Relaxed structures from a DFT study of Er on C's site in Si2CN4 (Aea2)

They can include metastable forms and reference structures, such as a clean host or a free molecule. Learned potentials proposed many of the starting structures, and made any amorphous part.

A periodic cell (C23ErN96Si48, charge +2, atomic moments summing to 0.6 μB), relaxed in r2SCAN with forces of up to 0.14 eV/Å left:
168
Lattice="0 -13.9259 0 0 0 -14.5487 10.9346 -6.963 -7.2743" pbc="T T T"
N 10.894 -7.714 -21.661
N 10.239 -17.363 -21.089
Si 7.666 -17.98 -19.419
Si 10.447 -16.807 -19.443
N 10.879 -15.163 -19.359
Si 8.744 -9.669 -19.36
C 10.926 -13.954 -19.334
N 8.036 -5.687 -19.219
C 8.216 -6.874 -19.139
N 8.399 -8.06 -19.002
N 8.913 -17.046 -18.672
N 7.526 -10.678 -18.657
N 10.246 -10.108 -18.629
Si 8.756 -16.689 -16.993
Si 7.67 -11.056 -16.978
Si 4.902 -9.771 -16.957
Si 10.411 -9.763 -16.951
Si 6.02 -4.126 -16.993
C 8.227 -13.87 -16.753
N 5.676 -5.768 -16.768
N 8.421 -15.06 -16.717
N 8.033 -12.681 -16.73
N 10.838 -8.159 -16.659
N 5.15 -8.123 -16.671
C 5.419 -6.947 -16.746
N 7.521 -17.65 -16.239
N 10.261 -17.077 -16.234
N 6.148 -10.707 -16.222
N 3.389 -10.239 -16.211
N 8.879 -10.086 -16.215
N 4.766 -3.19 -16.23
Si 7.684 -18.021 -14.563
Si 10.418 -16.728 -14.562
Si 0.473 -11.485 -14.555
Si 5.991 -11.109 -14.554
Si 4.907 -16.769 -14.546
Si 3.171 -9.92 -14.522
Si 8.719 -9.735 -14.542
Si 2.153 -4.244 -14.518
N 5.136 -15.11 -14.304
N 10.836 -15.127 -14.263
C 5.419 -13.936 -14.332
N 5.68 -12.758 -14.318
C 2.518 -7.109 -14.264
C 8.229 -6.915 -14.303
N 8.063 -5.722 -14.313
N 2.691 -8.307 -14.249
N 8.411 -8.106 -14.216
N 2.316 -5.912 -14.228
N 6.17 -17.672 -13.805
N 8.906 -17.067 -13.796
N 2.01 -11.044 -13.817
N 7.492 -10.696 -13.792
N 4.724 -10.196 -13.802
N 10.243 -10.128 -13.802
N 0.691 -3.619 -13.782
N 3.425 -3.329 -13.806
Si 8.754 -16.696 -12.124
Si 2.202 -11.239 -12.094
Si 7.667 -11.069 -12.123
Si 4.91 -9.792 -12.137
Si 10.416 -9.837 -12.14
Si 0.481 -4.146 -12.129
Si 5.995 -4.129 -12.134
Si 3.222 -2.914 -12.143
N 2.77 -15.226 -11.967
N 0.035 -5.781 -12.009
C 2.672 -14.033 -11.86
C 8.272 -13.871 -11.874
N 8.094 -12.678 -11.859
N 5.248 -8.148 -11.908
C 5.459 -6.96 -11.925
N 5.683 -5.773 -11.884
N 8.465 -15.061 -11.824
N 10.913 -8.199 -11.783
N 2.564 -12.839 -11.698
N 7.502 -17.633 -11.38
N 10.259 -17.128 -11.361
N 0.691 -10.811 -11.371
N 6.165 -10.713 -11.362
N 3.408 -10.205 -11.395
N 8.897 -10.076 -11.367
N 2.019 -3.887 -11.374
N 4.749 -3.191 -11.383
Si 7.613 -17.931 -9.703
Si 10.445 -16.803 -9.675
Si 4.869 -16.67 -9.723
Si 0.529 -11.119 -9.684
Si 6.048 -11.061 -9.681
Si 3.266 -9.805 -9.722
Si 8.781 -9.681 -9.706
Si 2.181 -4.188 -9.686
N 5.148 -15.012 -9.535
C 5.489 -13.858 -9.474
N 2.895 -8.176 -9.507
N 8.788 -7.945 -9.513
C 2.724 -6.986 -9.456
C 8.256 -6.827 -9.499
C 10.911 -13.975 -9.41
C 0.014 -13.923 -9.409
N 10.88 -12.758 -9.376
N 0.125 -12.725 -9.36
N 5.838 -12.706 -9.361
N 7.883 -5.701 -9.443
N 2.555 -5.796 -9.345
N 8.904 -17.081 -8.951
N 2.056 -10.763 -8.951
N 4.791 -10.133 -8.955
N 10.372 -9.925 -8.958
N 3.381 -3.171 -8.954
N 6.129 -17.565 -8.944
N 7.562 -10.574 -8.928
N 0.662 -3.818 -8.948
Si 8.779 -16.71 -7.27
Si 2.23 -11.11 -7.281
Si 7.757 -10.989 -7.251
Si 4.956 -9.731 -7.284
Si 0.51 -4.164 -7.279
Si 5.971 -4.045 -7.274
Si 3.214 -2.812 -7.276
Si 10.482 -9.471 -7.2
C 8.397 -13.824 -7.059
N 5.291 -8.084 -7.056
C 5.46 -6.887 -7.08
N 5.637 -5.693 -7.06
N 2.773 -15.131 -7.003
N 8.616 -15.02 -7.042
C 2.692 -13.929 -7.029
N 2.596 -12.728 -6.975
N 8.202 -12.625 -7.039
C 0.001 -6.964 -7.013
N 0.102 -5.764 -6.963
N 7.48 -17.57 -6.535
N 0.698 -10.756 -6.541
N 6.212 -10.668 -6.53
N 3.448 -10.138 -6.527
N 8.935 -9.907 -6.527
N 2.021 -3.812 -6.518
N 4.737 -3.11 -6.514
Si 0.532 -11.084 -4.881
Si 6.025 -11.066 -4.863
Si 3.272 -9.807 -4.852
Si 2.183 -4.203 -4.856
Si 4.894 -16.697 -4.834
N 5.685 -12.712 -4.66
C 0.029 -0.029 -4.719
C 5.416 -13.884 -4.61
N 0.113 -12.759 -4.632
C 2.682 -7.018 -4.597
N 2.53 -5.823 -4.578
N 5.122 -15.053 -4.492
N 2.821 -8.213 -4.547
N 6.155 -17.63 -4.107
N 2.048 -10.812 -4.113
N 4.777 -10.144 -4.088
N 0.666 -3.838 -4.074
N 3.395 -3.239 -4.091
Si 2.201 -11.169 -2.449
Si 0.5 -4.217 -2.396
Si 3.244 -2.967 -2.415
C 2.781 -14.047 -2.254
N 2.605 -12.862 -2.308
N 2.614 -15.265 -2.142
N 0.003 -8.224 -2.115
Er 0.236 -0.643 -2.099
N 0.645 -10.999 -1.694
N 2.039 -3.943 -1.668
N 0.133 -13.387 -0.285

A periodic cell (C23ErN96Si48, charge -3), relaxed in r2SCAN:
168
Lattice="0 -13.9259 0 0 0 -14.5487 10.9346 -6.963 -7.2743" pbc="T T T"
N 10.901 -8.013 -21.78
N 10.219 -17.075 -21.047
Si 8.758 -9.744 -19.455
Si 7.657 -18.06 -19.389
Si 10.363 -16.678 -19.379
C 8.224 -6.941 -19.163
N 10.576 -15.014 -19.118
C 10.886 -13.85 -19.145
N 8.375 -8.133 -19.113
N 8.049 -5.749 -19.125
N 7.534 -10.715 -18.682
N 10.249 -10.119 -18.664
N 8.844 -17.071 -18.626
Si 7.695 -11.087 -17.012
Si 4.955 -9.803 -17.029
Si 10.421 -9.761 -16.999
N 5.499 -8.194 -16.959
Si 5.965 -4.162 -16.972
Si 8.702 -16.737 -16.949
C 10.923 -20.861 -16.762
C 5.547 -6.995 -16.842
C 8.212 -13.912 -16.734
N 8.115 -12.709 -16.747
N 10.842 -8.143 -16.723
N 5.62 -5.798 -16.69
N 8.315 -15.112 -16.649
N 6.175 -10.764 -16.256
N 7.488 -17.722 -16.211
N 10.218 -17.095 -16.196
N 3.448 -10.071 -16.243
N 8.902 -10.112 -16.244
N 4.768 -3.181 -16.239
N 3.697 -7.764 -14.695
Si 4.932 -16.73 -14.581
Er 1.805 -14.082 -14.632
Si 5.995 -11.097 -14.579
Si 8.746 -9.796 -14.562
Si 3.386 -9.453 -14.606
Si 2.172 -4.075 -14.568
Si 7.64 -18.085 -14.537
Si 10.388 -16.775 -14.52
C 3.12 -6.725 -14.473
Si 0.804 -10.755 -14.412
N 5.413 -15.127 -14.293
C 10.922 -13.953 -14.305
C 5.518 -13.926 -14.33
N 5.626 -12.726 -14.288
N 8.379 -8.171 -14.265
C 8.19 -6.981 -14.303
N 8.002 -5.791 -14.279
N 10.752 -15.144 -14.226
N 2.581 -5.678 -14.207
N 6.122 -17.727 -13.798
N 8.872 -17.138 -13.772
N 7.53 -10.779 -13.835
N 10.26 -10.164 -13.818
N 4.812 -10.117 -13.828
N 0.662 -3.765 -13.834
N 3.406 -3.09 -13.83
N 2.018 -9.745 -13.692
N 1.395 -12.127 -13.599
Si 2.071 -11.128 -12.319
N 2.881 -14.968 -12.166
Si 7.67 -11.129 -12.155
Si 0.539 -4.087 -12.175
Si 3.252 -2.704 -12.16
Si 8.728 -16.788 -12.091
Si 4.901 -9.82 -12.139
Si 10.421 -9.821 -12.132
Si 5.957 -4.152 -12.122
C 8.192 -13.962 -11.898
N 8.037 -12.767 -11.905
N 10.796 -8.199 -11.874
C 5.414 -6.977 -11.877
N 8.345 -15.157 -11.837
N 5.275 -8.174 -11.841
N 5.551 -5.773 -11.85
N 0.237 -5.716 -11.818
C 2.735 -13.834 -11.676
N 7.487 -17.747 -11.369
N 6.161 -10.764 -11.401
N 3.418 -10.242 -11.416
N 8.894 -10.18 -11.416
N 2.042 -3.676 -11.392
N 4.763 -3.127 -11.389
N 10.243 -17.145 -11.341
N 2.563 -12.701 -11.332
N 0.673 -10.601 -11.337
Si 3.239 -9.85 -9.769
Si 7.662 -18.101 -9.688
Si 4.917 -16.753 -9.7
Si 10.416 -16.778 -9.655
Si 0.513 -11.07 -9.721
Si 6.002 -11.113 -9.721
Si 8.752 -9.81 -9.733
Si 2.195 -4.154 -9.748
N 8.328 -8.181 -9.568
C 2.722 -6.996 -9.569
N 2.56 -5.796 -9.553
C 5.459 -13.936 -9.464
N 5.702 -12.759 -9.457
N 0.063 -12.695 -9.452
N 2.889 -8.189 -9.527
C 8.184 -6.99 -9.504
N 5.217 -15.118 -9.412
N 10.677 -15.12 -9.43
N 7.998 -5.799 -9.411
N 6.142 -17.712 -8.952
N 7.507 -10.74 -8.978
N 4.752 -10.186 -8.971
N 10.223 -10.202 -8.984
N 0.689 -3.796 -8.969
N 3.413 -3.221 -8.953
N 8.879 -17.139 -8.946
N 2.013 -10.739 -8.933
Si 8.733 -16.754 -7.273
Si 2.181 -11.125 -7.275
Si 7.718 -11.078 -7.299
Si 4.921 -9.819 -7.295
Si 10.46 -9.56 -7.333
Si 0.538 -4.166 -7.294
Si 5.991 -4.155 -7.272
Si 3.251 -2.85 -7.279
N 8.289 -15.123 -7.082
C 2.704 -13.955 -7.055
C 8.2 -13.919 -7.091
N 8.102 -12.716 -7.053
N 5.274 -8.177 -7.059
C 5.453 -6.985 -7.072
N 2.858 -15.151 -7.045
N 2.546 -12.761 -7.035
N 0.154 -5.796 -7.047
N 5.625 -5.791 -7.032
N 6.167 -10.766 -6.56
N 8.902 -10.086 -6.568
N 7.495 -17.705 -6.518
N 0.677 -10.771 -6.497
N 3.412 -10.177 -6.525
N 2.045 -3.826 -6.53
N 4.761 -3.205 -6.527
Si 6.031 -11.132 -4.883
Si 4.92 -16.747 -4.847
Si 0.539 -11.149 -4.812
Si 3.251 -9.842 -4.836
Si 2.22 -4.158 -4.837
N 5.393 -15.148 -4.649
C 5.522 -13.95 -4.632
N 0.093 -12.763 -4.604
N 5.764 -12.77 -4.609
N 2.91 -8.189 -4.594
C 2.77 -6.99 -4.622
N 2.638 -5.789 -4.604
C 0.005 -0.039 -4.611
N 6.126 -17.742 -4.102
N 2.043 -10.79 -4.065
N 4.779 -10.215 -4.137
N 0.687 -3.846 -4.118
N 3.402 -3.14 -4.107
C 2.869 -13.867 -2.732
Si 2.227 -11.194 -2.35
Si 0.543 -4.149 -2.417
Si 3.235 -2.675 -2.418
C 0.01 -6.981 -2.186
N 0.274 -5.807 -2.17
N 2.907 -15.025 -1.974
N 2.454 -12.81 -1.959
N 2.055 -3.757 -1.7
N 0.72 -10.698 -1.601

A periodic cell (C23ErN96Si48, charge -2, atomic moments summing to 0.6 μB), relaxed in r2SCAN:
168
Lattice="0 -13.9259 0 0 0 -14.5487 10.9346 -6.963 -7.2743" pbc="T T T"
N 10.22 -17.085 -21.047
Si 7.657 -18.053 -19.391
Si 10.368 -16.685 -19.377
Si 8.758 -9.736 -19.445
C 8.212 -6.936 -19.158
N 10.606 -15.028 -19.118
C 10.888 -13.858 -19.14
N 8.366 -8.127 -19.108
N 8.034 -5.743 -19.12
N 7.537 -10.716 -18.677
N 10.25 -10.115 -18.662
N 8.846 -17.069 -18.628
Si 8.706 -16.73 -16.951
Si 7.701 -11.078 -17.004
Si 4.971 -9.789 -17.027
Si 10.427 -9.759 -16.996
Si 5.976 -4.151 -16.976
N 5.497 -8.179 -16.95
C 10.928 -20.864 -16.753
C 5.545 -6.98 -16.845
N 8.318 -15.104 -16.657
C 8.212 -13.904 -16.731
N 8.105 -12.702 -16.736
N 10.862 -8.146 -16.724
N 5.613 -5.782 -16.704
N 6.178 -10.755 -16.251
N 7.487 -17.708 -16.211
N 10.219 -17.089 -16.198
N 3.458 -10.064 -16.24
N 8.906 -10.103 -16.24
N 4.766 -3.177 -16.239
N 3.687 -7.768 -14.691
Si 4.93 -16.726 -14.575
Si 6.002 -11.085 -14.572
Si 8.749 -9.787 -14.559
Si 3.39 -9.454 -14.593
Si 2.167 -4.081 -14.556
Si 7.639 -18.079 -14.539
Si 10.387 -16.772 -14.522
Er 1.832 -14.131 -14.477
C 3.126 -6.723 -14.463
N 0.012 -1.077 -14.479
Si 0.796 -10.772 -14.409
N 5.379 -15.114 -14.314
C 10.924 -13.953 -14.303
C 5.507 -13.914 -14.337
N 5.618 -12.716 -14.293
N 8.377 -8.163 -14.261
C 8.186 -6.974 -14.3
N 7.996 -5.784 -14.278
N 10.762 -15.146 -14.229
N 2.606 -5.668 -14.192
N 6.118 -17.717 -13.796
N 8.869 -17.132 -13.774
N 7.534 -10.77 -13.832
N 10.262 -10.161 -13.82
N 4.814 -10.111 -13.82
N 0.654 -3.787 -13.833
N 3.388 -3.059 -13.84
N 2.018 -9.768 -13.693
N 1.399 -12.143 -13.6
Si 2.075 -11.127 -12.313
N 2.854 -14.971 -12.169
Si 7.67 -11.125 -12.152
Si 0.53 -4.097 -12.169
Si 3.244 -2.71 -12.153
Si 8.727 -16.78 -12.094
Si 4.903 -9.816 -12.13
Si 10.416 -9.825 -12.136
Si 5.958 -4.149 -12.117
C 8.202 -13.954 -11.895
N 8.044 -12.759 -11.901
N 10.814 -8.205 -11.869
C 5.416 -6.973 -11.868
N 8.358 -15.149 -11.834
N 5.271 -8.169 -11.83
N 5.557 -5.769 -11.845
N 0.216 -5.719 -11.809
C 2.731 -13.841 -11.653
N 7.486 -17.736 -11.369
N 6.162 -10.76 -11.398
N 3.417 -10.245 -11.415
N 8.893 -10.173 -11.411
N 2.039 -3.688 -11.394
N 4.757 -3.125 -11.391
N 10.243 -17.146 -11.341
N 2.564 -12.707 -11.317
N 0.672 -10.619 -11.335
Si 3.239 -9.855 -9.766
Si 7.659 -18.096 -9.689
Si 10.413 -16.78 -9.656
Si 4.913 -16.748 -9.7
Si 0.511 -11.078 -9.714
Si 6.004 -11.11 -9.719
Si 8.745 -9.805 -9.729
Si 2.197 -4.164 -9.747
C 2.724 -7.003 -9.568
N 2.563 -5.803 -9.55
C 5.454 -13.931 -9.462
N 2.889 -8.196 -9.527
N 8.328 -8.177 -9.543
C 8.182 -6.986 -9.496
N 5.201 -15.111 -9.415
N 10.709 -15.131 -9.422
N 5.705 -12.756 -9.449
N 0.06 -12.698 -9.433
N 8.005 -5.793 -9.416
N 6.139 -17.707 -8.953
N 7.507 -10.739 -8.972
N 4.753 -10.183 -8.969
N 10.224 -10.191 -8.981
N 0.689 -3.807 -8.973
N 3.411 -3.224 -8.956
N 8.878 -17.131 -8.945
N 2.015 -10.749 -8.93
Si 8.732 -16.749 -7.271
Si 2.182 -11.127 -7.272
Si 7.717 -11.075 -7.296
Si 4.923 -9.814 -7.298
Si 10.459 -9.579 -7.322
Si 0.536 -4.17 -7.299
Si 5.991 -4.152 -7.274
Si 3.248 -2.852 -7.285
N 8.302 -15.116 -7.066
C 2.703 -13.957 -7.058
C 8.205 -13.913 -7.077
N 5.271 -8.172 -7.054
C 5.45 -6.98 -7.069
N 2.85 -15.154 -7.046
N 2.554 -12.761 -7.014
N 8.098 -12.71 -7.036
N 0.149 -5.795 -7.038
N 5.621 -5.786 -7.029
N 6.169 -10.756 -6.558
N 8.901 -10.076 -6.563
N 7.492 -17.697 -6.519
N 0.676 -10.772 -6.494
N 3.415 -10.178 -6.527
N 2.045 -3.83 -6.531
N 4.76 -3.199 -6.529
Si 4.915 -16.748 -4.855
Si 6.039 -11.118 -4.885
Si 0.538 -11.146 -4.813
Si 3.261 -9.836 -4.845
Si 2.212 -4.17 -4.845
N 5.301 -15.124 -4.625
C 5.512 -13.938 -4.638
N 0.144 -12.772 -4.576
N 5.746 -12.758 -4.599
N 2.905 -8.193 -4.586
C 2.768 -6.995 -4.619
N 2.639 -5.793 -4.6
C 0.015 -0.044 -4.607
N 6.128 -17.715 -4.102
N 2.055 -10.795 -4.065
N 4.783 -10.21 -4.132
N 0.685 -3.848 -4.12
N 3.395 -3.146 -4.108
C 2.835 -13.88 -2.527
Si 2.233 -11.134 -2.354
Si 0.529 -4.155 -2.421
Si 3.242 -2.741 -2.425
C 0.018 -6.987 -2.178
N 0.267 -5.809 -2.16
N 2.901 -15.062 -1.981
N 2.503 -12.77 -1.944
N 2.045 -3.759 -1.693
N 0.721 -10.719 -1.604

A periodic cell (C23ErN96Si48, charge -4, atomic moments summing to 0.6 μB), relaxed in r2SCAN:
168
Lattice="0 -13.9259 0 0 0 -14.5487 10.9346 -6.963 -7.2743" pbc="T T T"
N 10.196 -17.003 -21.067
Si 7.614 -18.093 -19.378
Si 10.33 -16.695 -19.37
Si 8.81 -9.77 -19.442
N 10.412 -15.028 -19.094
C 10.844 -13.905 -19.135
N 8.469 -8.144 -19.103
C 8.21 -6.972 -19.145
N 7.901 -5.803 -19.119
N 7.552 -10.715 -18.689
N 10.257 -10.239 -18.672
N 8.814 -17.133 -18.626
Si 5.004 -9.748 -17.053
Si 7.775 -11.06 -17.012
Si 10.596 -9.711 -17.045
N 5.519 -8.124 -17.02
Si 8.737 -16.798 -16.944
C 5.519 -6.93 -16.852
Si 5.928 -4.107 -16.943
N 8.13 -12.721 -16.761
C 8.286 -13.924 -16.733
N 5.527 -5.735 -16.657
N 8.44 -15.124 -16.645
N 2.873 -15.02 -16.45
N 6.232 -10.692 -16.274
N 8.993 -10.062 -16.276
N 3.49 -10.016 -16.272
N 7.447 -17.689 -16.194
N 10.218 -17.308 -16.222
N 4.744 -3.103 -16.196
N 3.67 -7.733 -14.75
Si 10.399 -16.89 -14.58
Si 6.039 -11.002 -14.594
Si 8.83 -9.752 -14.601
Si 3.398 -9.424 -14.622
Si 7.587 -18.073 -14.526
Si 4.888 -16.629 -14.524
C 3.195 -6.657 -14.476
Si 2.206 -4.015 -14.514
N 10.794 -15.243 -14.363
Si 0.769 -10.718 -14.425
N 0.075 -1.106 -14.412
N 5.38 -15.025 -14.278
C 5.531 -13.829 -14.327
N 5.688 -12.637 -14.315
N 8.556 -8.108 -14.265
C 8.214 -6.951 -14.303
N 7.856 -5.799 -14.265
Er 1.881 -14.125 -14.155
N 2.785 -5.565 -14.166
N 7.569 -10.683 -13.855
N 6.081 -17.644 -13.773
N 8.872 -17.175 -13.787
N 10.294 -10.22 -13.81
N 4.843 -10.038 -13.844
N 0.661 -3.849 -13.828
N 3.341 -2.909 -13.784
N 2.041 -9.78 -13.74
N 1.222 -12.115 -13.636
Si 2.028 -11.231 -12.305
Si 7.684 -11.07 -12.183
Si 0.566 -4.173 -12.157
Si 8.727 -16.767 -12.122
Si 10.452 -9.852 -12.138
Si 4.88 -9.781 -12.141
Si 5.893 -4.067 -12.095
Si 3.119 -2.583 -12.054
C 8.217 -13.918 -11.965
N 8.025 -12.727 -11.971
N 8.412 -15.11 -11.914
N 2.551 -14.955 -11.942
N 10.878 -8.231 -11.895
C 5.366 -6.91 -11.865
N 5.216 -8.109 -11.842
N 0.313 -5.81 -11.828
N 5.515 -5.705 -11.83
N 2.429 -12.697 -11.471
N 7.454 -17.673 -11.373
N 10.233 -17.158 -11.356
N 6.186 -10.69 -11.421
N 0.666 -10.56 -11.359
N 3.42 -10.269 -11.43
N 8.923 -10.164 -11.407
N 2.077 -3.819 -11.385
N 4.72 -3.024 -11.366
C 2.051 -13.891 -11.205
C 0.833 -14.045 -10.133
Si 0.56 -11.303 -9.813
Si 6.016 -11.083 -9.751
Si 3.217 -9.901 -9.786
N 0.469 -1.336 -9.798
Si 7.63 -18.059 -9.701
Si 10.4 -16.769 -9.676
Si 4.877 -16.699 -9.676
N 0.279 -12.942 -9.667
Si 8.772 -9.78 -9.729
Si 2.212 -4.223 -9.725
N 8.369 -8.14 -9.578
N 10.661 -15.105 -9.486
C 5.445 -13.904 -9.459
N 5.74 -12.74 -9.537
N 2.864 -8.243 -9.525
C 2.756 -7.044 -9.528
C 8.174 -6.955 -9.528
N 2.664 -5.838 -9.458
N 7.947 -5.771 -9.454
C 10.933 -13.931 -9.448
N 5.172 -15.072 -9.309
N 8.869 -17.129 -8.95
N 7.518 -10.706 -8.988
N 4.757 -10.19 -8.984
N 10.239 -10.169 -8.967
N 0.695 -3.934 -8.954
N 6.125 -17.666 -8.945
N 2.019 -10.798 -8.941
N 3.396 -3.228 -8.931
Si 8.698 -16.736 -7.274
Si 2.186 -11.174 -7.296
Si 7.725 -11.057 -7.311
Si 4.912 -9.823 -7.314
Si 10.495 -9.589 -7.288
Si 0.549 -4.261 -7.289
Si 5.97 -4.144 -7.274
Si 3.219 -2.878 -7.263
N 8.175 -15.117 -7.13
C 8.147 -13.909 -7.121
N 8.1 -12.703 -7.072
N 5.237 -8.17 -7.069
C 0.014 -7.085 -7.054
C 5.422 -6.979 -7.093
N 5.599 -5.785 -7.064
N 2.806 -15.195 -6.962
C 2.695 -13.995 -7.022
N 2.603 -12.794 -7
N 0.17 -5.889 -6.954
N 6.178 -10.742 -6.572
N 8.914 -10.082 -6.572
N 7.477 -17.716 -6.513
N 0.684 -10.841 -6.49
N 3.411 -10.203 -6.537
N 2.054 -3.894 -6.501
N 4.745 -3.199 -6.509
Si 6.057 -11.103 -4.895
Si 3.262 -9.849 -4.859
Si 4.898 -16.732 -4.839
Si 0.542 -11.169 -4.805
Si 2.227 -4.182 -4.808
N 5.312 -15.114 -4.609
C 5.51 -13.925 -4.649
N 5.732 -12.743 -4.641
N 2.887 -8.201 -4.624
C 2.787 -6.998 -4.598
C 0.047 -0.068 -4.593
N 0.139 -12.792 -4.519
N 2.695 -5.794 -4.518
N 4.798 -10.191 -4.152
N 6.093 -17.712 -4.081
N 2.061 -10.801 -4.065
N 0.694 -3.881 -4.088
N 3.377 -3.107 -4.082
C 2.785 -13.843 -2.449
Si 0.545 -4.145 -2.381
Si 3.218 -2.68 -2.391
Si 2.253 -11.105 -2.341
N 0.266 -5.796 -2.09
N 2.584 -12.703 -1.874
N 2.054 -3.737 -1.663
N 0.726 -10.662 -1.629

A periodic cell (C11ErN48Si24, charge +1), relaxed in r2SCAN with forces of up to 0.26 eV/Å left:
84
Lattice="10.9346 0 0 5.4673 -6.963 -7.2743 5.4673 6.963 -7.2743" pbc="T T T"
C 16.486 -0.069 -14.317
N 19.076 1.217 -11.975
N 13.811 -1.286 -11.933
C 13.654 -0.094 -11.876
N 13.501 1.097 -11.754
C 19.146 0.027 -11.693
N 19.252 -1.164 -11.593
Si 14.241 4.152 -9.761
Si 7.682 -4.195 -9.699
Si 13.157 -4.113 -9.706
Si 10.403 -2.817 -9.66
Si 15.928 -2.833 -9.688
Si 11.536 2.802 -9.679
Si 16.909 2.872 -9.66
Si 8.771 4.12 -9.678
N 16.335 -1.186 -9.451
C 16.392 0.027 -9.457
C 11.01 -0.019 -9.386
N 11.226 1.168 -9.374
N 16.452 1.24 -9.426
N 10.795 -1.206 -9.335
N 17.079 -3.909 -8.961
N 11.63 -3.829 -8.951
N 14.368 -3.131 -8.958
N 7.536 3.133 -8.96
N 15.763 3.998 -8.952
N 8.877 -3.197 -8.946
N 13.047 3.239 -8.931
N 10.289 3.744 -8.945
Si 5.96 -4.523 -7.302
Si 11.498 -4.185 -7.279
Si 8.666 -2.914 -7.26
Si 14.278 -2.768 -7.274
Si 7.624 2.794 -7.271
Si 13.273 2.921 -7.251
Si 10.421 4.058 -7.268
Si 15.957 4.639 -7.279
N 15.933 6.368 -7.171
Er 14.173 -6.361 -6.988
N 5.337 -6.108 -6.977
N 11.51 -5.903 -7.019
N 13.974 -1.122 -6.974
C 8.051 -0.081 -7.004
C 13.856 0.089 -7.002
N 7.785 1.105 -7.012
N 13.747 1.296 -6.975
N 10.663 5.753 -7.009
N 8.299 -1.27 -6.946
N 7.503 -4.007 -6.552
N 13.039 -3.79 -6.534
N 15.731 -3.372 -6.535
N 10.23 -3.307 -6.539
N 11.711 3.196 -6.527
N 6.175 3.448 -6.537
N 8.942 3.632 -6.517
N 14.383 4.09 -6.53
Si 7.68 -4.261 -4.857
Si 5.008 -2.851 -4.889
Si 10.406 -2.866 -4.882
Si 11.513 2.788 -4.859
Si 5.983 2.877 -4.908
Si 8.763 4.061 -4.858
Si 13.165 -4.065 -4.814
N 5.383 -1.192 -4.757
C 5.472 0.017 -4.784
N 5.559 1.226 -4.773
Si 14.226 4.181 -4.804
N 10.755 -1.226 -4.714
C 10.955 -0.037 -4.703
N 11.146 1.153 -4.645
N 6.195 -3.812 -4.084
N 11.648 -3.778 -4.089
N 8.915 -3.266 -4.129
N 3.476 -3.151 -4.093
N 7.524 3.103 -4.11
N 13.025 3.155 -4.109
N 10.285 3.748 -4.097
N 4.808 3.834 -4.075
N 8.231 -1.159 -2.495
C 8.195 0.027 -2.353
C 2.774 -0.04 -2.164
N 2.641 1.157 -2.162
N 2.926 -1.234 -2.102
N 8.164 1.214 -2.005

A periodic cell (C11ErN48Si24, charge +1), relaxed in r2SCAN with forces of up to 0.28 eV/Å left:
84
Lattice="10.9346 0 0 5.4673 -6.963 -7.2743 5.4673 6.963 -7.2743" pbc="T T T"
C 16.372 0.015 -14.3
Er 11.086 -0.249 -12.205
N 13.842 -1.287 -11.864
N 19.722 -1 -11.897
C 19.171 0.104 -11.925
N 18.77 1.225 -11.881
C 13.697 -0.094 -11.849
N 13.249 1.043 -11.784
Si 7.675 -4.15 -9.735
Si 13.116 -4.148 -9.707
Si 15.914 -2.882 -9.679
Si 10.383 -2.819 -9.705
Si 11.484 2.862 -9.667
Si 16.892 2.856 -9.695
Si 8.732 4.15 -9.72
Si 14.202 4.168 -9.731
N 10.858 -1.159 -9.633
N 16.357 -1.231 -9.489
C 16.412 -0.015 -9.51
N 16.463 1.201 -9.505
C 10.944 0.033 -9.408
N 11.05 1.229 -9.332
N 17.063 -3.988 -8.956
N 11.595 -3.766 -8.961
N 14.352 -3.172 -8.984
N 8.853 -3.131 -8.972
N 7.515 3.157 -8.988
N 13.022 3.161 -8.967
N 10.262 3.832 -8.962
N 15.741 3.941 -8.972
Si 5.913 -4.603 -7.291
Si 11.416 -4.117 -7.282
Si 8.612 -2.874 -7.276
Si 14.24 -2.844 -7.296
Si 7.633 2.82 -7.304
Si 13.245 2.86 -7.282
Si 10.432 4.146 -7.274
Si 15.958 4.536 -7.326
N 11.064 -5.751 -7.016
N 8.156 -1.256 -6.984
N 14.047 -1.167 -7.018
C 8.008 -0.053 -7.029
C 13.849 0.03 -7.035
N 7.841 1.147 -7.024
N 13.666 1.229 -7.006
N 10.736 5.783 -6.955
N 5.682 6.143 -6.962
N 5.327 -6.235 -6.834
N 7.476 -4.009 -6.569
N 15.699 -3.441 -6.551
N 10.174 -3.154 -6.557
N 11.69 3.188 -6.562
N 6.165 3.386 -6.558
N 14.399 3.975 -6.59
N 12.927 -3.701 -6.545
N 8.93 3.69 -6.539
Si 7.638 -4.22 -4.874
Si 13.065 -4.05 -4.874
Si 4.944 -2.891 -4.924
Si 10.334 -2.78 -4.883
Si 5.981 2.817 -4.935
Si 11.535 2.819 -4.889
Si 8.775 4.011 -4.865
Si 14.245 4.236 -4.905
N 5.362 -1.241 -4.762
C 5.457 -0.033 -4.78
N 5.548 1.179 -4.761
N 10.573 -1.128 -4.631
C 10.944 0.02 -4.644
N 11.316 1.168 -4.611
N 6.118 -3.885 -4.105
N 11.579 -3.693 -4.101
N 8.853 -3.264 -4.124
N 3.429 -3.203 -4.125
N 7.499 3.126 -4.128
N 13.006 3.331 -4.119
N 10.276 3.709 -4.097
N 4.83 3.865 -4.142
N 8.249 -1.193 -2.266
C 2.794 0.013 -2.284
N 2.74 1.219 -2.307
N 2.874 -1.188 -2.222
C 8.136 0.005 -2.22
N 7.995 1.198 -2.123
